Simulation summary

[r2SCAN] Ti33GeSi14 [No. 22], neutral Ti vacancy defect (Vac_Ti), titanium-rich environment: energy of formation = 0.16 eV
[r2SCAN] ordered Ba0.75Sr0.25O [No. 166]: calculated density = 5.79 g/cc, E_hull (compound itself excluded from the hull) = 18 meV atom⁻¹, atomization energy per atom = 5.20 eV per atom
[r2SCAN] LiMg7B16 [P6/mmm]: heat of formation = -0.17 eV per atom
[r2SCAN+rVV10] potassium cadmium trifluoride (KCdF3) [No. 62]: incompressibility = 58 GPa
[r2SCAN] Ir3Gd2Si [No. 166]: incompressibility = 184 GPa
[r2SCAN] Ga5ZnIr8As [No. 99], (113) face: E_surf = 1.56 J/m^2
[HSE06+D3] In2YLi3S6 [No. 12]: net magnetic moment μ = 0.00 μ_B/atom
[r2SCAN] AlCo2Ti2Si [No. 11], (201) face: WF = 4.19 eV
[r2SCAN+rVV10] La2PbSe4 [No. 122]: computed min. direct gap = 2.21 eV; vs observed: La2PbSe4 (I-43d): band gap 1.26 eV (p-type)
[HSE06] AlGa2N3 [No. 44]: computed band gap = 3.77 eV; vs observed: AlGa2N3 (alloy, P63mc): band gap 4.09 eV (film, photoluminescence peak)
[r2SCAN] CaSmAlGeO6 [Pc]: heat of formation = -3.05 eV per atom
[r2SCAN] Zn2CuNi12Ta [No. 139], (101) face: E_surf = 2.39 J/m^2
[r2SCAN] TiZn4Ge2SiN8 [No. 3]: V/N = 11.2 A^3/atom
[HSE06] ZnAl2GeP4 [I-42m]: net magnetic moment μ = 0.00 μ_B/atom
[r2SCAN] Zn7GeF16 [No. 5]: heat of formation = -2.50 eV per atom
[HSE06] InAlSi2Se6 [I4/mcm]: computed band gap = 1.68 eV